DFT results

Cd2PCl (R3m), +0.8% biaxial strain in the (0001) plane by PBEsol => a 4.324 angstrom, unit-cell parameter c 20.39 angstrom, D_calc 4.395 g/cc, average distance from each atom to its closest neighbor 2.531 angstrom, shortest bond length from Cl to its first coordination sphere 2.749 angstrom, largest Cl–ligand distance in the first coordination shell 3.023 angstrom
rhombohedral TiBaO3, +2% axial strain in the [0001] direction by PBE => a 5.740 angstrom, unit-cell parameter c 7.239 angstrom, D_calc 5.625 g/cc, average distance from each atom to its closest neighbor 2.053 angstrom, shortest bond length from Ba to its first coordination sphere 2.814 angstrom, largest Ba–ligand distance in the first coordination shell 3.046 angstrom; vs measured: unstrained TiBaO3 (R3m): a = 5.654, c = 6.954 Å (diffraction); unstrained TiBaO3 (perovskite, P4mm): density = 6 g/cm³ (approximate)
orthorhombic NiGe (Pnma) by PBEsol => a 5.321 angstrom, b 3.433 angstrom, unit-cell parameter c 5.739 angstrom, D_calc 8.321 g/cc, average distance from each atom to its closest neighbor 2.322 angstrom; vs measured: a = 5.381, b = 3.428, c = 5.811 Å (diffraction, on the paper's own axes)
Ge3Si3N8 (R-3m), +1.5% biaxial strain parallel to (0001) by PBE => a 5.776 angstrom, unit-cell parameter c 13.97 angstrom, D_calc 5.113 g/cc, average distance from each atom to its closest neighbor 1.925 angstrom, shortest bond length from Ge to its first coordination sphere 1.918 angstrom, largest Ge–ligand distance in the first coordination shell 1.993 angstrom
Pb2ZrNbO6 (lead zirconium niobium oxide) (P4/mmm), -1.5% axial strain in the [001] direction by PBE => a 4.153 angstrom, unit-cell parameter c 8.154 angstrom, D_calc 8.200 g/cc, average distance from each atom to its closest neighbor 2.215 angstrom, shortest bond length from Pb to its first coordination sphere 2.909 angstrom, largest Pb–ligand distance in the first coordination shell 2.937 angstrom
Ta-W compound TaW3 (Fm-3m) by PBEsol => a 6.361 angstrom, D_calc 18.90 g/cc, average distance from each atom to its closest neighbor 2.755 angstrom
AuBiS2 (gold bismuth sulfide) (P3m1) by PBE+D3(BJ) (remark: doubtful) => a 4.189 angstrom, unit-cell parameter c 6.909 angstrom
HfSi (P63/mmc), at 6 GPa by PBE => a 3.655 angstrom, unit-cell parameter c 6.627 angstrom, D_calc 8.949 g/cc, average distance from each atom to its closest neighbor 2.683 angstrom, shortest bond length from Hf to its first coordination sphere 2.683 angstrom, largest Hf–ligand distance in the first coordination shell 2.683 angstrom; vs measured: HfSi (FeB type, Pnma) at ambient pressure: density = 10.27 g/cm³
WTiMo2S8 (tungsten titanium molybdenum sulfide) (P-6m2) by rev-vdW-DF2 => a 3.202 angstrom, unit-cell parameter c 24.49 angstrom, D_calc 5.195 g/cc, average distance from each atom to its closest neighbor 2.415 angstrom
InGaAsBi (Pmm2), -2.4% biaxial strain parallel to (100) by PBE => a 4.496 angstrom, b 4.366 angstrom, unit-cell parameter c 6.230 angstrom, D_calc 6.360 g/cc, average distance from each atom to its closest neighbor 2.639 angstrom, shortest bond length from As to its first coordination sphere 2.583 angstrom
Li2H2SeO5 (P2_1), -2.4% axial strain in the [001] direction by PBEsol => a 5.659 angstrom, b 4.964 angstrom, unit-cell parameter c 8.246 angstrom, D_calc 2.612 g/cc, average distance from each atom to its closest neighbor 1.513 angstrom, shortest bond length from H to its first coordination sphere 0.992 angstrom; vs measured: Li2H2SeO5 (P21): a = 5.586, b = 5.009, c = 8.435 Å (single crystal, 100 K, single-crystal X-ray diffraction, on the paper's own axes); unstrained Li2H2SeO5 (monoclinic, P21): density = 2.56 g/cm³
Ni-Cu compound NiCu2 (I4/mmm), -0.8% biaxial strain parallel to (001) by PBE => a 2.518 angstrom, unit-cell parameter c 10.87 angstrom, D_calc 8.949 g/cc, average distance from each atom to its closest neighbor 2.518 angstrom, shortest bond length from Ni to its first coordination sphere 2.518 angstrom, largest Ni–ligand distance in the first coordination shell 2.522 angstrom
Ba10N5ClBr4 (R-3m) by PBEsol => a 4.104 angstrom, unit-cell parameter c 117.0 angstrom, D_calc 5.249 g/cc, average distance from each atom to its closest neighbor 2.940 angstrom, shortest bond length from N to its first coordination sphere 2.789 angstrom, largest N–ligand distance in the first coordination shell 2.790 angstrom
Ba2ZnSb2 (barium zinc antimonide) (Ibam), +0.5% biaxial strain parallel to (001) by PBEsol => a 7.170 angstrom, b 14.12 angstrom, unit-cell parameter c 6.895 angstrom, D_calc 5.554 g/cc, average distance from each atom to its closest neighbor 2.988 angstrom, shortest bond length from Zn to its first coordination sphere 2.759 angstrom; vs measured: Ba2ZnSb2 (Ibam): a = 7.192, b = 14.133, c = 6.96 Å (200 K, diffraction, on the paper's own axes)
B5P3Sb2 (R3m) by r2SCAN => a 3.418 angstrom, unit-cell parameter c 42.04 angstrom, D_calc 4.574 g/cc, average distance from each atom to its closest neighbor 2.007 angstrom
Zr2Pb2N3F3 (Pmmm) by PBE => a 4.135 angstrom, b 4.255 angstrom, unit-cell parameter c 8.766 angstrom, D_calc 7.492 g/cc, average distance from each atom to its closest neighbor 2.284 angstrom
HfTi5CN5 (Cm), -1% axial strain in the [100] direction by PBE => a 13.24 angstrom, b 3.057 angstrom, unit-cell parameter c 6.107 angstrom, D_calc 6.894 g/cc, average distance from each atom to its closest neighbor 2.101 angstrom, shortest bond length from Hf to its first coordination sphere 2.185 angstrom
ZrTi3N4 (zirconium titanium nitride) (Cmmm), +0.8% biaxial strain parallel to (001) by r2SCAN => a 6.183 angstrom, b 8.740 angstrom, unit-cell parameter c 3.055 angstrom, D_calc 5.850 g/cc, average distance from each atom to its closest neighbor 2.152 angstrom, shortest bond length from Ti to its first coordination sphere 2.122 angstrom
MgZnW2O8 (magnesium zinc tungsten oxide) (P2), -1% axial strain in the [001] direction by PBEsol => a 4.699 angstrom, b 5.716 angstrom, unit-cell parameter c 4.881 angstrom, D_calc 7.415 g/cc, average distance from each atom to its closest neighbor 1.878 angstrom, shortest bond length from Mg to its first coordination sphere 2.053 angstrom
MgZnAl4O8 (magnesium zinc aluminum oxide) (Cm), -1.5% biaxial strain parallel to (001) by r2SCAN => a 16.68 angstrom, b 3.013 angstrom, unit-cell parameter c 5.363 angstrom, D_calc 4.031 g/cc, average distance from each atom to its closest neighbor 1.876 angstrom, shortest bond length from Al to its first coordination sphere 1.761 angstrom
VNbS4 (vanadium niobium sulfide), two-dimensional crystal, uniaxial Δa/a_0 = +1%, with a the shortest lattice vector by PBE => a 3.315 angstrom, b 5.646 angstrom, average distance from each atom to its closest neighbor 2.412 angstrom, thickness d from the bottommost to the topmost atom 3.095 angstrom, shortest bond length from S to its first coordination sphere 2.400 angstrom, largest S–ligand distance in the first coordination shell 2.471 angstrom
CdInAlO4 (R3m), at 10 GPa by PBE => a 3.282 angstrom, unit-cell parameter c 26.95 angstrom, D_calc 6.308 g/cc, average distance from each atom to its closest neighbor 1.979 angstrom, shortest bond length from Al to its first coordination sphere 1.828 angstrom, largest Al–ligand distance in the first coordination shell 1.895 angstrom
TiAuCu2 (P4/mmm), -1% biaxial strain in the (001) plane by PBEsol => a 3.113 angstrom, unit-cell parameter c 5.760 angstrom, D_calc 11.07 g/cc, average distance from each atom to its closest neighbor 2.622 angstrom, shortest bond length from Ti to its first coordination sphere 2.614 angstrom, largest Ti–ligand distance in the first coordination shell 3.113 angstrom
TlCrRhO4 (C2/c) by PBE+U => a 5.983 angstrom, b 8.158 angstrom, unit-cell parameter c 16.89 angstrom, lattice parameter β (conventional cell) 98.20 deg